Simulation summary

- MoNb2Si2 in P4/mbm, no. 127, Nb_Mo×, relative to the pure elements, supercell of 30 atoms: LDA (remark: doubtful: it includes the strain energy of another functional's geometry) formation energy E_f -0.54 eV
- AgGa2Al5 in C2/m, neutral Ga vacancy, 32-atom cell, from the pure elements: HSE06 (remark: doubtful: it includes the strain energy of another functional's geometry) formation energy E_f 0.46 eV
- NbTi2 in I4/mmm, no. 139, (001) face, slab thickness = 4.4 Å: r2SCAN near-Fermi-level density of states (DOS, window half-width ≈ 0.2 eV) 1.953 states/eV per atom
- AuFrI2Cl in I4/mmm, no. 139: PET-MAD-S 1.6 (machine-learned potential) cell volume per atom 36.9 Å³ per atom
- Pt3NiCaO8 in R-3m, no. 166, V_O× (next to 1 Ni and 2 Pt), relative to the pure elements, supercell of 26 atoms: r2SCAN formation energy E_f 2.78 eV
- rhombohedral bismuth ferrite, Hf_Bi, 1 in every 6 substituted: r2SCAN a 5.531 Å, c-axis length 13.92 Å, mean dopant-site bond length (CN = 6) 2.120 Å, ΔV/V (per-atom volumes) -1.300 %
- MgP2 in Pna2_1, no. 33, Se_P (site 2 of 2), 1 in every 16 substituted: vdW-DF2 substitution energy E_sub 0.66 eV
- HfTi2VSe8 in P2/m, sheet, 2 layers: r²SCAN+D3(BJ) work function 5.75 eV
- SnIrRuTi in I-4m2, no. 119, Ir_Ru×, 32-atom supercell: AM05 near-Fermi-level density of states (DOS, window half-width ≈ 0.4 eV) 0.407 states/eV per atom
- digallium pentatelluride (Ga2Te5) in I4/m, no. 87, Ru_Ga, 1 in every 8 substituted: PBEsol (remark: doubtful: this method may have relaxed the cell to another structure than the given one) theoretical largest energy gap near the Fermi level 0.344 eV; vs expt.: Ga2Te5 (I4/m): smallest direct gap = 1.36 eV (film, optical absorption corrected for scattering)
- Cu2Ba2SSe2 in P-1, no. 2: PET-OMat-S+D3(BJ) (machine-learned potential) cell volume per atom 23.8 Å³ per atom
- Ni6Ti7 in R-3m, no. 166: MEAM (force field) C44 26.41 GPa, νH 0.352, longitudinal sound speed in the polycrystalline material 5.606 km/s, transverse wave speed cT in a polycrystalline solid 2.680 km/s, elastic-constant Debye temperature TD 371.7 K